Simulation summary

Calculations on an ultrathin sheet of Bi$_2$S$_3$ (in-plane strain: -1%, biaxial) with r2SCAN yield an electron affinity of 5.10 eV.

Calculations on SiC in Imm2 (under biaxial strain of -3% in the (001) plane) with GFN1-xTB (tight binding) yield a volume of 11.3 Å³/atom. Measurements on unstrained SiC (R3m) find a volume of 10.33 Å³/atom (diffraction).

Calculations on SiO$_2$ in Pna2$_1$ (under biaxial strain of -3% in the (001) plane) with PBE yield a longest distance from Si to its first shell of neighbours of 1.629 Å and a strain normal to the (001) plane of 0.347 %.

With PBE, we obtain for a sheet of ZnCl2 (+1% biaxial strain in its plane) (remark: without LO-TO splitting) a top optical phonon of 262 cm-1.

Calculations on Zn$_3$SeTe$_2$ in I$\bar{4}$m2 (-1.2% strain applied along the [001] axis) with PBEsol yield a mean transverse strain of 0.439 %.

Calculations on 2H-WTe$_2$ with LDA yield a volume of 23.9 Å³/atom.

Calculations on Rh$_3$Co$_7$ in P3m1 (under biaxial strain of -1% in the (0001) plane) with PBEsol (remark: doubtful) yield an energy relative to the unstrained cell of 4.196 meV/atom.

Calculations on Ge$_3$Si$_3$N$_8$ in R$\bar{3}$m with PET-OMAD-S+D3(BJ) (machine-learned potential) yield an energy of formation of -0.82 eV/atom.

With LDA, we obtain for Co$_2$Ni$_2$SiGe$_3$ in Pm (-1% strain applied along the [010] axis) a volume of 12.2 Å³/atom.

With HSE06@PBE, we obtain for CsKMgSe2 in P-4m2 a theoretical band gap of 2.49 eV.

With PBE, we obtain for PtCo$_3$GeSi$_3$ in Pm (under biaxial strain of +1.2% in the (001) plane) a longest distance from Ge to its first shell of neighbours of 2.827 Å and a strain normal to the (001) plane of -1.068 %.

Calculations on InAlPAs in Pmm2 (+3% biaxial strain in the (001) plane, other dimensions held) with PBE yield an energy relative to the unstrained cell of 18.22 meV/atom and a mean in-plane stress, positive in tension of 3.825 GPa.

Calculations on Mg5NdCr4 in P-3m1 with PBE yield a volume of 23.0 Å³/atom.

With SevenNet-l3i5 (machine-learned potential), we obtain for NiSi in Pm$\bar{3}$m (in the unit cell of NiAl) an elastic constant C11 of 106.4 GPa, an elastic constant C12 of 137.4 GPa and an elastic constant C44 of 24.56 GPa.

With PBE, we obtain for InGaAl2O6 in Cm a mean electron mass of 0.30 m_e.

Calculations on HfTi$_3$ in Pmmm with PBE yield a lattice constant a of 3.015 Å, a lattice constant b of 4.087 Å, a lattice constant c of 6.075 Å, a density of 7.145 g/cm³ and a mean distance to the nearest neighbour of 2.888 Å.